First-principles data

RPBE predicts that Cr<sub>3</sub>Co<sub>3</sub>Ir<sub>2</sub> (space group P-6m2) (remark: doubtful: the average over energy may be far from the value at the Fermi level itself, and can even change the other way) has a density of states within about 0.4 eV of the Fermi level of 1.117 states/eV per atom. PBE gives a neutral Mg vacancy (site 1 of 6) in MgAg (space group P3m1) (48-atom cell) (remark: doubtful) a density of states within about 0.4 eV of the Fermi level of 0.288 states/eV per atom. LAK gives La<sub>Y</sub> in C15 YRh<sub>2</sub> (doped with 12.5% lanthanum) a density of states within about 0.4 eV of the Fermi level of 0.633 states/eV per atom. PBE gives Vac<sub>Hf</sub><sup>0</sup> (next to 2 C and 4 N) in Hf<sub>2</sub>Zr<sub>2</sub>CN<sub>3</sub> (space group Imm2) (calculated in a cell of 32 atoms) a density of states within about 0.4 eV of the Fermi level of 0.222 states/eV per atom. vdW-DF2 predicts that Nb<sub>2</sub>WMoS<sub>8</sub> (space group Pmm2) (remark: doubtful) has a density of states within about 0.4 eV of the Fermi level of 0.454 states/eV per atom. r2SCAN predicts that S<sub>N</sub> (site 2 of 3) in Zr<sub>6</sub>CN<sub>5</sub> (space group P-3m1) (doped with 5% sulfur) has a density of states within about 0.4 eV of the Fermi level of 0.302 states/eV per atom. PBEsol predicts that Ti<sub>6</sub>CN<sub>5</sub> (space group C2/m) has a density of states within about 0.4 eV of the Fermi level of 0.383 states/eV per atom. LDA predicts that MgMn<sub>6</sub>Sn<sub>6</sub> (space group P6/mmm) has a density of states within about 0.4 eV of the Fermi level of 0.778 states/eV per atom, a spin polarisation near the Fermi level of -22.69 % and a largest spin moment on one atom of 2.477 μB. When it is measured, the ordered moment is 2.32 μB (powder, for Mn, 2 K, neutron diffraction). LDA predicts that Ti<sub>2</sub>CoNi<sub>3</sub>Si<sub>6</sub> (space group Amm2) (remark: doubtful: the average over energy may be far from the value at the Fermi level itself, and can even change the other way) has a density of states within about 0.4 eV of the Fermi level of 0.336 states/eV per atom. r2SCAN gives W<sub>2</sub>Ta<sub>2</sub>S<sub>3</sub>TeSe<sub>4</sub> (space group P3m1) a density of states within about 0.4 eV of the Fermi level of 0.402 states/eV per atom. PBE gives Ga<sub>Ge</sub> (site 3 of 6) in SnGe<sub>6</sub>Si<sub>3</sub> (space group R3m) (substitution level 1/18) (remark: doubtful: it relaxed to a cell whose proportions differ from the given one's by over 8%) a density of states within about 0.4 eV of the Fermi level of 0.108 states/eV per atom. LDA gives Ag<sub>Ni</sub> (site 2 of 2) in PtNi<sub>3</sub>Al<sub>4</sub> (space group P4/mmm) (doped with 8.33% silver) a density of states within about 0.4 eV of the Fermi level of 0.392 states/eV per atom.